Calculated properties

[HSE06] Ni2 O7 Y2 (space group Fd-3m, No. 227): incompressibility = 214 GPa
[CHGNet 0.3.0 (machine-learned potential)] Hf1 O1 Zr2 (space group C2, No. 5), at 3 GPa: atomic volume = 17 Å³/atom
[QSGW] AlSiO3 (space group P-31m): calculated direct gap E_g,dir = 9.529 eV
[PET-MAD-S 1.6 (machine-learned potential)] In5N2Sb3 (space group Cm): wavenumber of the lowest-lying optical phonon at the Brillouin zone centre (negative if imaginary) = 33.90 cm^-1
[TPSSh] Ag2 Mg1 Se4 Sn1 (space group I-42m, No. 121), -0.75% biaxial strain in the (110) plane: calculated direct gap E_g,dir = 0.864 eV
[SOGGA11] CaFe2B2 (space group I4/mmm): magnetic moment per atom = 0.0 μB per atom
[PBEsol] Dy2 Pt5 Si2 (space group P4/mmm, No. 123): theoretical density = 14.88 g/cm^3, ⟨d_NN⟩ = 2.578 angstrom, lattice constant a = 4.113 angstrom, c lattice constant = 8.951 angstrom, average distance from the Dy site to its first coordination shell = 3.049 angstrom
[PET-OMat-S+D3(BJ) (machine-learned potential)] C4 Co1 Hg1 N4 Se4 (space group I-4, No. 82), +0.8% biaxial strain in the (001) plane (remark: doubtful: it relaxed to a cell whose proportions differ from the given one's by over 8%): atomic volume = 21 Å³/atom; vs expt.: unstrained C4 Co1 Hg1 N4 Se4 (I-4): volume 21.00 Å³/atom (213 K, diffraction)
[PBEsol] Ca1 S4 Sr1 (space group C2/m, No. 12): elastic Debye temperature θ_D = 234.0 K
[HSE06] Co4 Fe3 Pt3 (space group P3m1, No. 156): calculated bandgap energy = 0.0 eV
[mBEEF] Ge3 Pb1 (space group P-4m2, No. 115): DOS near E_F (about ±0.2 eV) = 0.079 states/eV per atom
[AM05] Bi2 Ca1 O6 Ti1 (space group R3, No. 146), at 4 GPa (remark: doubtful): directional harmonic mean hole mass ⟨1/m_h*⟩⁻¹ = 2.139 m_0
[r²SCAN] Hg5 Sn3 (space group P4/mmm, No. 123): enthalpy of formation = 0.2 eV atom⁻¹
[r²SCAN] Co3 Ru5 (space group Im-3m, No. 229) (remark: doubtful): magnetic moment per atom = 1.8 μB per atom
[r²SCAN] Hg3ZnS2Se2 (space group Cmm2): median optical transition energy = 3.258 eV
[SevenNet-l3i5 (machine-learned potential)] Zn4SeSTe2 (space group I-4): enthalpy of formation = -0.6 eV atom⁻¹